Calculated properties

the Mg1 O2 Zn1(11-20) surface (No. 166) (7.5 Å thin film) was studied in DFT (PBEsol), where its theoretical direct band gap equals 0.898 eV. In experiments on Mg1 O2 Zn1 (alloy, P63mc), the band gap is 4.5 eV (film).
A two-dimensional crystal of Be3 C4 S4 Si4 Zn1 was studied in PBE+D3(BJ) (remark: doubtful: it includes the strain energy of another functional's geometry), where its mixing energy relative to isostructural BeSiCS and ZnSiCS sheets equals -5.463 meV per atom.
gamma-Ge3N4 (Fd-3m) was studied in WC, where its theoretical energy gap equals 2.1 eV.
the tellurium trioxide(100) surface (No. 62) (13.2 Å thin film) was studied in HSE06@PBE, where its theoretical direct band gap equals 1.746 eV.
the Al1 As1 Au1 Br1(010) surface (No. 9) (22.8 Å thin film) was studied in DFT (PBEsol), where its average distance from each atom to its closest neighbor equals 2.436 Å, its film thickness measured between the outermost atomic centers equals 22.34 Å and its separation of the closest pair of atoms equals 2.351 Å.
Ag3 Al6 Ni1 (No. 164) was studied in DFT (PBEsol), where its mean atomic volume equals 16 Å^3/atom.
the Cd2 S3 Zn1(11-20) surface (No. 156) (8.1 Å thin film) was studied in Stillinger-Weber (force field), where its specific surface energy equals 1.0 J m⁻².
Within DFT (PBE), the B2 HfCo(110) surface (No. 221) (13.4 Å thin film) is found to have a net magnetization of 0.2 μB per atom.
The (001) surface of rutile MgF2 (P42/mnm) (4.6 Å film) was studied in DFT-LDA, where its electron affinity (EA) equals 2.2 eV.
Within DFT-LDA, SnPbSeTe (I-4m2) is found to have a calculated density of 7.649 g/cm3, an average distance from each atom to its closest neighbor of 3.032 Å, a length of lattice vector a of 6.142 Å, a c-axis length of 12.26 Å, an average bond length from Pb to its 6 closest atoms of 3.084 Å and an average bond length from Sn to its 6 closest atoms of 3.054 Å.
the As4 Cd1 Ga4 S1(11-20) surface (No. 160) (8.0 Å thin film) was studied in PET-OMat-S (machine-learned potential), where its specific surface energy equals 0.5 J m⁻².
SbVO4 (P4/nbm) was studied in DFT (PBEsol), where its highest zone-center phonon frequency of the computed cell equals 742.4 1/cm.